Computed values

Calculations on tetragonal barium molybdate(VI) with vdW-DF2 yield a mean atomic volume of 17.8 A^3/atom. In experiments on it, the volume is 16.67 Å³/atom (298 K, diffraction). Calculations on Cu2MnSnTeSe3 (Cm) with r²SCAN yield a mean atomic volume of 25.0 A^3/atom. Calculations on V7Cr (I4/mmm) with r²SCAN-L yield a mean atomic volume of 13.1 A^3/atom. With GGA-PBEsol, we obtain for BaBiO<sub>2</sub>I (I4mm) a mean atomic volume of 23.7 A^3/atom. In experiments on BaBiO2I (Cmcm), the volume is 24.69 Å³/atom (diffraction). Calculations on YPd<sub>2</sub>Al (P6<sub>3</sub>/mmc) (at 12 GPa) with optB86b-vdW yield a mean atomic volume of 17.0 A^3/atom. Calculations on YAl<sub>2</sub>Ge<sub>2</sub> (P-3m1) with r²SCAN+rVV10 yield a mean atomic volume of 20.5 A^3/atom. As measured, it has a volume of 20.52 Å³/atom (diffraction). Calculations on LaTiPt<sub>2</sub>Zn (I-4m2) (+2.25% biaxial strain in the (100) plane) with SevenNet-l3i5 (machine-learned potential) yield a mean atomic volume of 20.2 A^3/atom. Calculations on ruthenium monoboride (RuB) (P-6m2) (+1.2% biaxial strain in the (11-20) plane) with HSE06 yield a mean atomic volume of 10.0 A^3/atom. Calculations on zinc-blende Sn<sub>0.5</sub>Ge<sub>0.5</sub> with PET-OMAD-S (machine-learned potential) yield a mean atomic volume of 28.5 A^3/atom. With r²SCAN+SOC, we obtain for IrAl (Pm) a mean atomic volume of 14.2 A^3/atom. Calculations on ZnNiP (F-43m) with WC yield a mean atomic volume of 13.4 A^3/atom. With HSE06, we obtain for KGaGeSe2S2 (C2) a mean atomic volume of 28.3 A^3/atom. Calculations on Sc3Al2N5 (R-3m) (+2% biaxial strain in the (0001) plane) with r²SCAN yield a mean atomic volume of 10.5 A^3/atom. Calculations on Sb<sub>3</sub>Ga<sub>2</sub>N<sub>4</sub>As (R3m) with HSE06 yield a mean atomic volume of 19.7 A^3/atom. With HSE06, we obtain for TiRu2RhAl2 (P2/m) a mean atomic volume of 13.5 A^3/atom. With r²SCAN, we obtain for Zn<sub>2</sub>VO<sub>4</sub> (Fd-3m) a mean atomic volume of 10.5 A^3/atom. Calculations on Sb<sub>2</sub>AlP<sub>2</sub>As (P-3m1) with r²SCAN yield a mean atomic volume of 20.8 A^3/atom. With HSE06, we obtain for YHfNb2Ge2 (P4mm) a mean atomic volume of 19.6 A^3/atom. Calculations on Sn3Ge2 (Imm2) with BEEF-vdW yield a mean atomic volume of 32.2 A^3/atom. Calculations on BeCdSe<sub>2</sub> (Pmn2<sub>1</sub>) with r²SCAN+D3(BJ)-ATM yield a mean atomic volume of 22.0 A^3/atom. With SOGGA, we obtain for LaCo<sub>2</sub>Ge<sub>2</sub> (I4/mmm) a mean atomic volume of 16.4 A^3/atom. With revTPSS, we obtain for trimagnesium dinitride (Mg<sub>3</sub>N<sub>2</sub>) (P-3m1) a mean atomic volume of 11.7 A^3/atom. With PET-OMat-S (machine-learned potential), we obtain for SnGeSi<sub>2</sub>O<sub>8</sub> (Cmmm) a mean atomic volume of 9.5 A^3/atom. Calculations on RbAlPH (P6<sub>3</sub>mc) (-3% biaxial strain in the (0001) plane) with GGA-PBEsol yield a mean atomic volume of 20.5 A^3/atom. Calculations on HfTiSi (P4/nmm) with PET-OMat-S (machine-learned potential) yield a mean atomic volume of 17.3 A^3/atom. With rVV10, we obtain for PbSbTe<sub>3</sub> (P2<sub>1</sub>/m) a mean atomic volume of 34.7 A^3/atom. Calculations on SbAlNP (P222<sub>1</sub>) with GGA-PBEsol yield a mean atomic volume of 18.2 A^3/atom. Calculations on KNa3H2O2Cl2 (Pm) with r²SCAN yield a mean atomic volume of 16.4 A^3/atom. Calculations on Rb<sub>2</sub>ZnSnTe<sub>4</sub> (I-42m) with mBEEF yield a mean atomic volume of 37.7 A^3/atom. With r²SCAN+D3(BJ), we obtain for Ga3Al3TeSe2S3 (P31m) (-2% biaxial strain in the (0001) plane) a mean atomic volume of 23.6 A^3/atom. Calculations on Re<sub>2</sub>MoS<sub>4</sub>Se<sub>2</sub> (P-6m2) with rVV10 yield a mean atomic volume of 20.3 A^3/atom. With OFR2, we obtain for Ti<sub>2</sub>NbCoIr<sub>2</sub>Al<sub>6</sub> (Amm2) a mean atomic volume of 14.4 A^3/atom.